DFT results

At the r2SCAN+rVV10 level, SnLi2Se3 in #9 shows a volume of 25.2 Å³ per atom. In experiments on it, the volume is 25.08 Å³/atom (173 K, diffraction).
According to r2SCAN, AgNa5Ge2S7 in #15 has a volume of 22.4 Å³ per atom. In experiments on it, the volume is 22.52 Å³/atom (296 K, diffraction).
At the r2SCAN+rVV10 level, SrAs2O4 in #12 shows a volume of 17.0 Å³ per atom.
According to r2SCAN+rVV10, Rb2ZrO3 in Pnma has a volume of 19.2 Å³ per atom.
At the r2SCAN level, Mn13Fe2 in P-1 shows a volume of 14.1 Å³ per atom.
At the r2SCAN level, Co2TaB3 in #62 shows a volume of 8.8 Å³ per atom.
At the r2SCAN+U level, SnFe10Ba3O20 in #12 shows a volume of 14.2 Å³ per atom.
At the r2SCANh level, SnCdCu16B14Se32 in #82 (spin polarisation off) shows a volume of 17.8 Å³ per atom.
According to vdW-DF3-opt2, BiOS in #139 has a volume of 18.9 Å³ per atom.
According to r2SCAN, Re3B in #12 (spin polarisation off) has a volume of 12.3 Å³ per atom. In experiments on Re3B (Cmcm), the volume is 12.21 Å³/atom (diffraction).
According to r2SCAN+rVV10, LiTiCoSi in F-43m has a volume of 11.5 Å³ per atom.
According to r2SCAN+rVV10, jacutingaite (Pt2HgSe3) has a volume of 21.0 Å³ per atom. Experimentally, Pt2HgSe3 (C2/m) has a volume of 23.82 Å³/atom (diffraction).
According to r2SCAN, PdCo8Ge8Te7 in #1 has a volume of 17.5 Å³ per atom.
According to r2SCAN+rVV10, Li5Sn2Bi in I4/mmm has a volume of 19.7 Å³ per atom.
According to r2SCAN+rVV10, Zr2KTe4 in #166 has a volume of 30.9 Å³ per atom.
According to r2SCAN, La3B2N4 in #71 has a volume of 14.2 Å³ per atom.
At the rev-vdW-DF2 level, N2O in #62 shows a volume of 16.0 Å³ per atom.
At the r2SCAN level, AgGe3Te4 in Pm shows a volume of 26.5 Å³ per atom.
At the r2SCAN level, TlAg7P8O28 in #1 shows a volume of 12.7 Å³ per atom.
According to r2SCAN, CuTi3N in #63 has a volume of 13.0 Å³ per atom.
According to r2SCAN+rVV10, Hf2In in I4/mcm has a volume of 22.0 Å³ per atom.
According to r2SCANh, HgBeSe2 in I-42d has a volume of 22.2 Å³ per atom.
According to r2SCAN+rVV10, KBa2As5 in Cmc21 has a volume of 29.9 Å³ per atom.
According to r2SCAN+rVV10, AgBiOTe in P4/nmm has a volume of 20.9 Å³ per atom.
At the r2SCAN+rVV10 level, MgIn2Se4 in Fd-3m shows a volume of 25.7 Å³ per atom.
According to r2SCAN, GaInCuAgTe4 in #82 has a volume of 30.5 Å³ per atom.
At the r2SCAN level, PdTi3 in #123 (spin polarisation off) shows a volume of 16.0 Å³ per atom.
According to r2SCAN, PdNiGe2 in #26 has a volume of 14.7 Å³ per atom.
According to r2SCAN+U, double perovskite WNiCa2O6 has a volume of 11.5 Å³ per atom. Experimentally, it has a volume of 11.50 Å³/atom (diffraction).
At the r2SCAN level, GaZr35 in #187 (spin polarisation off) shows a volume of 23.2 Å³ per atom.
According to HSE06+D3, CdBa2As2 in #36 has a volume of 30.8 Å³ per atom. Experiment gives it a volume of 32.18 Å³/atom (150 K, diffraction).
At the r2SCAN+rVV10 level, Ga2SbAs in #122 shows a volume of 25.3 Å³ per atom.